Calculated properties

Compound, Symmetry, System, Method, Remark, Maximum local spin moment [Bohr magnetons], lab value
Gd2Rh12As7, No. 147, -, PBE+U, -, 6.890, -
SrLa2Fe2O7, No. 107, -, r2SCAN, -, 3.970, -
BeCo, Pm-3m, -, HSE06, -, 0.388, -
double perovskite Ba2CoWO6, -, -, HSE06, -, 2.725, "ordered moment = 2 μB (cubic double perovskite, rock-salt ordered, powder, for Co, 2 K, neutron diffraction)"
AgMnAlF6, No. 102, -, PBE+U, -, 4.690, -
Li5Mn2Ni5O12, No. 5, -, PBE+U, -, 3.210, -
Rb3MgCo2F9, No. 123, -, PBE+U, -, 2.800, -
VOCl, -, "2D form, both in-plane lattice constants changed by -2%", HSE06, -, 1.878, -
B2 PtMn, -, -, WC, not the ground state, 3.831, "PtMn (P4/mmm): ordered moment = 4.3 μB (for Mn, neutron diffraction)"
Mn2Co2N, No. 65, -, HSE06, -, 2.875, -
NbMn7O12, No. 8, -, PBE+U, -, 4.670, -
K3V2SbO6, C2/m, -, PBE+U, -, 2.620, -